Calculated properties

We ran AM05 on GaAl2As3 [P3m1] and found that its calculated energy band gap is 1.10 eV.
When Si2C3 [Imma] (at 9 GPa) is calculated with rev-vdW-DF2, the calculated energy band gap is 0.00 eV.
We ran PBEsol on tetragonal Mg$_2$SnSiN$_4$ [I$\bar{4}$] (+1.5% biaxial strain parallel to (100)) and found that its calculated lowest direct bandgap is 2.186 eV.
When InTe (Fm-3m) is measured, the volume is 29.22 Å³/atom (diffraction). When CsCl-type InTe is calculated with PBEsol, the cell volume per atom is 27.1 Å³/atom.
We ran GFN1-xTB (tight binding) on NbW2MoSe8 [Pmm2] (remark: without LO-TO splitting) and found that its highest Γ-point phonon frequency is 301 cm-1.
We ran vdW-DF-C09 on cubic TaRu$_3$ [Pm$\bar{3}$m] (uniaxially strained by +1% along [110]) and found that its electronic DOS in a window of about ±0.2 eV centered on the Fermi energy is 1.103 states/eV per atom and its average electron speed at the Fermi level is 4.882 10⁵ m/s.
When orthorhombic WNbO$_4$ [Cmmm] is calculated with LAK, the electronic DOS in a window of about ±0.2 eV centered on the Fermi energy is 0.471 states/eV per atom.
When hexagonal ordered Sn$_{0.5}$Ge$_{0.5}$ [P$\bar{6}$m2] is calculated with LAK, the electronic DOS in a window of about ±0.2 eV centered on the Fermi energy is 0.010 states/eV per atom.
We ran AM05 on a two-dimensional (2D) nanosheet of In$_2$Sb$_2$S$_3$Te$_2$Se (constrained to the Bi$_2$Sb$_2$S$_3$Te$_2$Se lattice) and found that its electron effective mass m* is 0.19 m_e.
We ran PBE0@PBE on a two-dimensional (2D) nanosheet of SnS$_2$ and found that its calculated energy band gap is 3.11 eV.
When tetragonal Sr$_2$TiRuO$_6$ [P4/mmm] is calculated with vdW-DF-cx, the formation energy per atom is -2.90 eV/atom.
Experiment gives unstrained Pd3Fe (Cu3Au type, Pm-3m) a saturation moment per atom of 1 μB (approximate value). When L12 Pd$_3$Fe [Pm$\bar{3}$m] (-1.2% biaxial strain parallel to (001)) is calculated with WC, the magnetic moment per atom is 1.08 μ_B/atom.
When rhombohedral Zn$_2$AsF [R3m] (external pressure of 10 GPa) is calculated with SevenNet-l3i5 (machine-learned potential), the cell volume per atom is 14.4 Å³/atom.
We ran LDA on monoclinic TaNb$_3$C$_2$N$_2$ [Cm] (uniaxial strain ∥ [010]: +2%, transverse dimensions constant) and found that its calculated energy band gap is 0.00 eV.
Experimentally, unstrained InN (P63mc) has a volume of 15.39 Å³/atom (diffraction). We ran PET-OMat-S (machine-learned potential) on cubic InN [F$\bar{4}$3m] (uniaxially strained by +1.5% along [110]) and found that its cell volume per atom is 16.2 Å³/atom.
When tetragonal ScTiN$_2$ [P4/mmm] is calculated with r2SCAN, the formation energy per atom is -2.04 eV/atom.
We ran r2SCAN on monoclinic Cd$_3$Hg$_2$S$_2$Te$_3$ [Cm] (+1.5% biaxial strain parallel to (001)) and found that its calculated energy band gap is 0.34 eV.
When monoclinic ZrSi$_2$O$_6$ [C2] is calculated with HSE06, the calculated lowest direct bandgap is 7.171 eV.
When fct CoPt is calculated with SevenNet-0 (machine-learned potential), the c$_{44}$ is 95.48 GPa, the polycrystalline Poisson's ratio ν (Hill average) is 0.353, the polycrystalline P-wave velocity is 4.431 km/s, the transverse wave speed c$_T$ in a polycrystalline solid is 2.111 km/s and the Debye temperature (elastic) is 296.2 K.
When tetragonal WSiC$_2$ [P$\bar{4}$m2] is calculated with PBEsol, the formation energy per atom is 0.45 eV/atom.
We ran PBE on tetragonal SrPbTi$_2$O$_6$ [P4/mmm] (+2% biaxial strain parallel to (001)) (remark: doubtful) and found that its electron effective mass m* is 0.68 m_e.
When rhombohedral ordered Si$_{0.5}$Ge$_{0.5}$ [R$\bar{3}$m] is calculated with optB88-vdW, the hole effective mass (harmonic mean over directions) is 0.077 m_e.
When orthorhombic Ag$_3$Al$_5$ [Amm2] is calculated with PET-OMat-S (machine-learned potential) (remark: without LO-TO splitting), the highest Γ-point phonon frequency is 300 cm-1.
We ran PET-MAD-S 1.6 (machine-learned potential) on trigonal Sc$_2$InN$_3$ [P$\bar{3}$m1] (remark: without LO-TO splitting) and found that its highest Γ-point phonon frequency is 652 cm-1.